{"compound": "HfGeO4", "space_group": "P321", "system": "at 0.5 gigapascals", "method": "r2SCAN", "remark": "doubtful", "directionally averaged hole effective mass (harmonic mean) [mₑ]": 3.535}
{"compound": "PbFe2SnO6", "space_group": "Fm-3m", "method": "PET-OMat-S (machine-learned potential)", "G_H [GPa]": 65.52, "aggregate Young's modulus Y (VRH) [GPa]": 169.8, "elastic modulus C11 [GPa]": 199.6, "elastic modulus C12 [GPa]": 107.8, "elastic modulus C44 [GPa]": 83.17, "Voigt-Reuss-Hill Poisson ratio ν_VRH": 0.295}
{"compound": "BiSbTe", "space_group": "P3m1", "method": "vdW-DF-cx", "formation enthalpy [eV/atom]": -0.10}
{"compound": "InAl2P3", "space_group": "P3m1", "system": "at 8 gigapascals", "method": "GW (G0W0 from LDA)", "calculated energy gap [eV]": 1.68}
{"compound": "rutile TiO2", "space_group": "P42/mnm", "system": "-1% biaxial strain in the (001) plane", "lab value": "unstrained TiO2 (rutile, P42/mnm): electronic permittivity 7.37 (weighted mean over directions), refractive index 2.7 (in air)", "method": "PBEsol", "frequency of the lowest Γ-point optical mode (negative values denote imaginary frequencies) [cm⁻¹]": 86.40, "mean high-frequency relative permittivity": 8.007, "polarization-averaged long-wavelength refractive index": 2.830}
{"compound": "Cs2Pb2Cl3Br3", "space_group": "Pmmm", "method": "PBEsol", "average electron effective mass [mₑ]": 0.20}
{"compound": "Ba3V4O9", "space_group": "C2", "method": "r2SCAN", "highest spin magnetic moment among all atomic sites [μ_B]": 1.840}
{"compound": "NbW", "space_group": "Cmmm", "method": "PBEsol", "density of states within about 0.2 eV of the Fermi energy [states/eV per atom]": 0.607, "Fermi-surface average of v_F [10⁵ m/s]": 7.689, "G_H [GPa]": 88.28, "aggregate Young's modulus Y (VRH) [GPa]": 237.1}
{"compound": "SiGe7", "space_group": "P3m1", "method": "PBEsol", "V/N [Å^3/atom]": 22.5}
{"compound": "CdO", "space_group": "F-43m", "method": "r2SCAN", "G_H [GPa]": 15.47, "aggregate Young's modulus Y (VRH) [GPa]": 44.29, "elastic modulus C11 [GPa]": 116.2, "elastic modulus C12 [GPa]": 104.1, "elastic modulus C44 [GPa]": 28.45, "Voigt-Reuss-Hill Poisson ratio ν_VRH": 0.432}
{"compound": "HfN", "space_group": "P-6m2", "lab value": "HfN (cubic, Fm-3m): formation enthalpy -369 kJ/mol (298 K)", "method": "MS2", "formation enthalpy [eV/atom]": -1.46}
{"compound": "VNbC", "space_group": "P3m1", "method": "r2SCAN", "formation enthalpy [eV/atom]": -0.55}
{"compound": "In2AlAsSb2", "space_group": "Imm2", "system": "-3% biaxial strain in the (001) plane", "method": "LDA", "avg. in-plane stress (+ = tension) [GPa]": -2.515}
{"compound": "In3GaPAs3", "space_group": "Pmm2", "method": "PBE0", "remark": "doubtful: the run may have ended in a false, metastable or unconverged electronic or spin state", "calculated minimum direct band gap [eV]": 0.340}
{"compound": "alpha-LiAlO2", "space_group": "R-3m", "system": "+0.75% (0001) biaxial strain", "method": "PBEsol", "calculated minimum direct band gap [eV]": 6.321}
{"compound": "Ga3AlP3As", "space_group": "Cm", "method": "PBE+D3", "V/N [Å^3/atom]": 21.3}
{"compound": "ScTaO4", "space_group": "P-4m2", "system": "with the lattice vectors of YTaO4", "method": "HSE06", "calculated minimum direct band gap [eV]": 4.131}
{"compound": "ZrTa2TiSi4", "space_group": "Pmm2", "method": "PET-OMAD-S (machine-learned potential)", "remark": "doubtful: it relaxed to a cell whose proportions differ from the given one's by over 8%", "V/N [Å^3/atom]": 16.0}
{"compound": "SnGeSiO6", "space_group": "P2", "method": "PBEsol", "calculated energy gap [eV]": 2.90}
{"compound": "Ni2SeTe", "system": "sheet, +2.4% uniaxial strain along a shortest lattice vector, other dimensions held", "method": "rSCAN", "calculated energy gap [eV]": 0.00}
{"compound": "FeSi-type RuSi", "space_group": "P2_13", "system": "+1.5% (110) biaxial strain", "method": "MACE-MPA-0 (machine-learned potential)", "V/N [Å^3/atom]": 13.5}
{"compound": "Ge3Si3N8", "space_group": "C2", "system": "[100] axis strained uniaxially by +0.5%", "method": "PBE", "V/N [Å^3/atom]": 10.7}
{"compound": "LaGaO3", "space_group": "Imma", "system": "+0.75% (010) biaxial strain", "lab value": "unstrained LaGaO3 (Pnma): volume 11.74 Å³/atom (diffraction)", "method": "PBEsol", "V/N [Å^3/atom]": 11.8}
{"compound": "SrSnO3", "space_group": "P6_3/mmc", "method": "MACE-MPA-0 (machine-learned potential)", "formation enthalpy [eV/atom]": -2.08}